Calculated properties

DFT (r2SCAN) gives lead(II) tellurite (PbTeO3) (space group P2_1/c, monoclinic) a volume of 18 Å³ per atom. Experimentally, PbTeO3 (C2/c) has a volume of 17.46 Å³/atom (295 K, diffraction).

PBEsol+DMFT gives kotulskite (palladium monotelluride) (space group P6_3/mmc, hexagonal) a largest lasting moment of a d shell in the paramagnet of 0.032 μB, a largest instantaneous moment of a d shell of 0.746 μB and a mass enhancement of the quasiparticles of 1.032.

hybrid DFT (HSE06) gives V2PdAuS4 (space group P-3m1, trigonal) a density of states within about 0.4 eV of the Fermi level of 0.236 states/eV per atom.

DFT (r2SCAN) gives Fe10CoPd (space group C2/m, monoclinic) a density of states within about 0.4 eV of the Fermi level of 0.535 states/eV per atom, a spin polarisation near the Fermi level of -52.00 % and a largest spin moment on one atom of 3.019 μB.

DFT (PBEsol) gives In2Al4As5P (space group P3m1) a volume of 24 Å³ per atom.

mBEEF gives Hf5FeZn4 (space group P4/mmm, tetragonal) a density of states within about 0.2 eV of the Fermi level of 0.388 states/eV per atom, a spin polarisation near the Fermi level of 10.49 % and a largest spin moment on one atom of 1.438 μB.

DFT (r2SCAN) predicts that BaHfAs2O8 (space group P-3m1, trigonal) has a formation energy of -2.4 eV per atom.

hybrid DFT (HSE06) predicts that Ni2In (space group Fd-3m, cubic) has a theoretical band gap of 0.0 eV.

PET-OMat-S (machine-learned potential) gives Mg2ZrAu (space group I4/mmm) a bulk modulus of 77 GPa.

BLYP predicts that Hf6VSb2 (space group P-62m, hexagonal) (remark: doubtful: it includes the strain energy of another functional's geometry) has a formation energy of -0.2 eV per atom.

DFT (PBEsol) predicts that PdNiIn2Bi (space group P3m1, trigonal) has a density of states within about 0.2 eV of the Fermi level of 0.513 states/eV per atom.

hybrid DFT (HSE06) predicts that ordered Sr0.5Ca0.5AuGa (space group P-3m1, trigonal) (uniaxial strain ∥ [0001]: -2%) (remark: doubtful: the k-mesh, or the interpolation on it, may be too coarse) has a density of states within about 0.2 eV of the Fermi level of 0.386 states/eV per atom.

PET-OMat-S (machine-learned potential) gives Heusler MnCo2Si (space group Fm-3m, cubic) ((001) in-plane biaxial strain of -0.8%) a volume of 11 Å³ per atom. Experimentally, unstrained MnCo2Si (Fm-3m) has a volume of 11.09 Å³/atom (diffraction).

DFT-LDA gives C9H7P3 (space group P-1, triclinic) a hole mass (harmonic mean over directions) of 1.991 m_e.

hybrid DFT (HSE06) gives Ba2MgSeO6 (space group Fm-3m) (-1.2% biaxial strain in the (001) plane) a reflectance at 589 nm of 11.07 %, a refractive index at 589 nm of 1.997, an extinction coefficient at 589 nm of 0.000, a refractive index at 193 nm of 2.014 and an extinction coefficient at 193 nm of 0.105.

hybrid DFT (HSE06) gives CrCoPt2 (space group P4/mmm, tetragonal) a magnetic moment of 1.5 μB per atom.